crystal; symmetry; case; method; calculated band-gap energy [eV]; experiment
intermetallic Ti₃Mo₂; R-3m, no. 166; -; DFT-r2SCAN; 0.00; -
ordered Hf₀.₇₅Ti₀.₂₅RhSi; P-1, no. 2; -; DFT-HSE06; 0.00; -
ZrIrSi (zirconium iridium silicide); Pnma, no. 62; -; DFT-PBEsol; 0.00; band gap 0 eV (a metal, no gap)
Li₁₄Mn₂O₉ (lithium manganese oxide); P-3, no. 147; +3% biaxial strain in the (0001) plane; DFT-HSE06; 3.74; -
intermetallic CuTi₄Al₅; P4/mmm, no. 123; +1.5% shear strain between [001] and [110]; DFT-HSE06; 0.00; -
BaMgAu; P4/nmm; -; DFT-HSE06; 0.00; -
Pb₂CaB₂Se₆; C2/m, no. 12; -; WC; 0.62; -
beta-HgS; F-43m, no. 216; -; sX-LDA; 0.21; HgS (F-43m): optical gap 0.54 eV (film, absorption edge from transmission and reflection)
α-CO; P213; at 1.5 GPa; DD-RSH-CAM; 11.87; -
HfTa3Nb4; I4/mmm; -; DFT-PBEsol; 0.00; -
alpha-NbO2; I41/a; -; HISS+SOC; 1.99; band gap 0.88 eV
PbSnTe₂ (lead tin telluride); P-1, no. 2; C2/m order; N12; 0.32; -
Sn3Ge4Si3; Imm2; +1.5% biaxial strain in the (001) plane; DFT-HSE06; 0.52; -
Ag2Al3; I4/mmm; -; SCAN+rVV10; 0.00; -
tetragonal perovskite KNbO₃; -; +5.4% shear strain between [110] and [001]; GW (G0W0@r²SCAN); 3.54; -
PbHg2SSe2; Cmc21; -; HSE12s; 2.10; -
intermetallic MnCr₆Al₅; Cmmm, no. 65; -; SCAN+rVV10; 0.00; -
Ge₃Cl₂Br₄; P-3m1, no. 164; -; B3PW91; 3.47; -
ordered Hg₀.₂Zn₀.₈S₀.₂Se₀.₈; I-4m2, no. 119; -; DFT-PBEsol; 0.62; -
ordered SnHgSe₀.₅Te₁.₅; P3m1, no. 156; -; MVS; 0.40; -
CuInTe2; I-42d; +2% biaxial strain in the (001) plane; DFT-HSE06; 0.93; unstrained CuInTe2 (I-42d): band gap 0.93 eV (polycrystal, 295 K, diffuse reflectance)
CoCuO₄ (cobalt copper oxide); I4₁md, no. 109; -; SCAN+rVV10; 0.00; -
intermetallic Y₃NiIn₅; P-62m, no. 189; -; r²SCAN-L; 0.00; -
AlB2N3; Cm; -; r²SCAN+rVV10; 2.64; -